crystal & symmetry & system & theory & remark & result & experiment \\
\hline
CuSrH3 & Pm-3m & Cd substituting for Cu, 1 in 8 & PBEsol & - & density of electronic states g(E) within roughly 0.4 eV on either side of the Fermi level 0.063 states/eV per atom & - \\
NbSiC2 & P63mc, #186 & point defect Ta_Nb (site 2 of 2), 25% Ta substitution & PBEsol & - & density of electronic states g(E) within roughly 0.4 eV on either side of the Fermi level 0.390 states/eV per atom & - \\
GeSi2C2Sn & P3m1, #156 & point defect V_Sn^{×}, 24 atoms per supercell & PBEsol & - & density of electronic states g(E) within roughly 0.4 eV on either side of the Fermi level 0.239 states/eV per atom & - \\
Hf2CuAl3 & R-3m, #166 & point defect Zn_Al, 1 out of 12 & PBE & - & density of electronic states g(E) within roughly 0.4 eV on either side of the Fermi level 0.719 states/eV per atom & - \\
ZrSnS2Se2 & P2/m & - & PBE+D3(BJ) & doubtful & density of electronic states g(E) within roughly 0.4 eV on either side of the Fermi level 0.175 states/eV per atom & - \\
AuGaO2 & P63/mmc, #194 & point defect V_Ga^{×}, 32 atoms per supercell & PBE & doubtful & density of electronic states g(E) within roughly 0.4 eV on either side of the Fermi level 0.360 states/eV per atom & - \\
fluorite-type lutetium dihydride & - & point defect C_i^{×}, 24 atoms per supercell & r2SCAN & - & density of electronic states g(E) within roughly 0.4 eV on either side of the Fermi level 0.121 states/eV per atom & - \\
Al & Fm-3m & - & PBE & - & density of electronic states g(E) within roughly 0.4 eV on either side of the Fermi level 0.423 states/eV per atom; unscreened plasma energy averaged over polarisation directions 12.48 eV; directionally averaged resistivity–mean free path product 4.999 10⁻¹⁶ Ω m² & plasma energy = 14.8 eV, product of resistivity and mean free path = 7.6 10⁻¹⁶ Ω m² (single crystal, by Fuchs' model, residual resistivity against thickness) \\
TaWN2 & Pmm2, #25 & - & PBEsol & - & density of electronic states g(E) within roughly 0.4 eV on either side of the Fermi level 0.375 states/eV per atom & - \\
WMoSi4 & I41/amd, #141 & - & PBEsol & - & density of electronic states g(E) within roughly 0.4 eV on either side of the Fermi level 0.125 states/eV per atom & - \\
maslovite (PtBiTe) & - & point defect Te_Bi^{×}, 24 atoms per supercell & r2SCAN & - & density of electronic states g(E) within roughly 0.4 eV on either side of the Fermi level 0.463 states/eV per atom & - \\
TiNbSi4 & Amm2, #38 & - & r2SCAN & - & density of electronic states g(E) within roughly 0.4 eV on either side of the Fermi level 0.372 states/eV per atom & - \\
HfZr2N3 & I4/mmm & - & LDA & - & density of electronic states g(E) within roughly 0.4 eV on either side of the Fermi level 0.300 states/eV per atom & - \\
Hf2CH & R-3m, #166 & point defect N_C, 1 out of 7 & PBEsol & - & density of electronic states g(E) within roughly 0.4 eV on either side of the Fermi level 0.446 states/eV per atom & - \\
InLiO & P4/mmm, #123 & point defect N_O, 1 out of 8 & r2SCAN & - & density of electronic states g(E) within roughly 0.4 eV on either side of the Fermi level 0.193 states/eV per atom & - \\
ZrTi3Ge4Si4 & C222, #21 & - & r2SCAN+rVV10+SOC & - & density of electronic states g(E) within roughly 0.4 eV on either side of the Fermi level 0.328 states/eV per atom & - \\
HfNb3N4 & Pm-3m, #221 & - & PBEsol & - & density of electronic states g(E) within roughly 0.4 eV on either side of the Fermi level 0.446 states/eV per atom; highest Γ-point phonon frequency of the simulation cell 530.1 cm⁻¹ & - \\
Al2InGaN3As & Amm2 & - & r2SCAN+rVV10 & doubtful: the k-mesh, or the interpolation on it, may be too coarse & density of electronic states g(E) within roughly 0.4 eV on either side of the Fermi level 0.071 states/eV per atom & - \\
WTiMo2S8 & P-6m2, #187 & - & optB88-vdW & - & density of electronic states g(E) within roughly 0.4 eV on either side of the Fermi level 0.153 states/eV per atom & - \\
VW2NbS8 & Pmm2, #25 & neutral vanadium on the W site (site 2 of 2), 24 atoms per supercell & LDA & - & density of electronic states g(E) within roughly 0.4 eV on either side of the Fermi level 0.508 states/eV per atom; net μ_spin per cell 0.001 Bohr magnetons; largest atomic spin magnetic moment 0.000 Bohr magnetons & - \\
TiW2 & P-3m1 & Zr substituting for Ti, 1 in 9 & PBEsol & - & density of electronic states g(E) within roughly 0.4 eV on either side of the Fermi level 0.905 states/eV per atom & - \\
Ti3Nb2C2N3 & R3m, #160 & - & revTPSS & - & density of electronic states g(E) within roughly 0.4 eV on either side of the Fermi level 0.386 states/eV per atom & - \\
TaSn3Se8 & P2/m, #10 & point defect Ta_Sn^{×} (site 1 of 2), 24 atoms per supercell & vdW-DF2 & - & density of electronic states g(E) within roughly 0.4 eV on either side of the Fermi level 0.333 states/eV per atom & - \\
NbW3Se8 & P-6m2, #187 & point defect V_W^{×} (site 2 of 2), 36 atoms per supercell & rVV10 & - & density of electronic states g(E) within roughly 0.4 eV on either side of the Fermi level 0.505 states/eV per atom & - \\
Hf2Se3Te & P3m1 & S substituting for Se (site 1 of 3), 1 in 12 & rev-vdW-DF2 & - & density of electronic states g(E) within roughly 0.4 eV on either side of the Fermi level 0.355 states/eV per atom & - \\
Co3NiSi4 & R3 & Al substituting for Si (next to 6 Co, 1 Ni and 6 Si), 6.25% Al & r2SCAN & - & density of electronic states g(E) within roughly 0.4 eV on either side of the Fermi level 0.313 states/eV per atom & - \\
MoVS2Se2 & P3m1, #156 & point defect Bi_Mo, 1 out of 4 & PBE+D3(BJ) & - & density of electronic states g(E) within roughly 0.4 eV on either side of the Fermi level 0.535 states/eV per atom; spin polarisation near the Fermi level -14.87 %; net μ_spin per cell 2.522 Bohr magnetons; largest atomic spin magnetic moment 0.652 Bohr magnetons & - \\
TiGaAl & I41md, #109 & - & optB88-vdW & doubtful: the average over energy may be far from the value at the Fermi level itself, and can even change the other way & density of electronic states g(E) within roughly 0.4 eV on either side of the Fermi level 0.432 states/eV per atom & - \\
NbWMo2Te8 & P-6m2 & - & rVV10 & - & density of electronic states g(E) within roughly 0.4 eV on either side of the Fermi level 0.286 states/eV per atom & - \\
CaMgGe2Si2 & R3m, #160 & point defect C_i^{×}, 24 atoms per supercell & PBEsol & - & density of electronic states g(E) within roughly 0.4 eV on either side of the Fermi level 0.183 states/eV per atom & - \\
CoNi3Al4 & Fmmm, #69 & point defect Cd_Al (site 1 of 3), 6.25% Cd substitution & PBE & - & density of electronic states g(E) within roughly 0.4 eV on either side of the Fermi level 0.522 states/eV per atom; spin polarisation near the Fermi level -9.77 %; largest atomic spin magnetic moment 0.665 Bohr magnetons & - \\
W3Ge2Si4 & C2/m, #12 & - & SCAN & - & density of electronic states g(E) within roughly 0.4 eV on either side of the Fermi level 0.126 states/eV per atom & - \\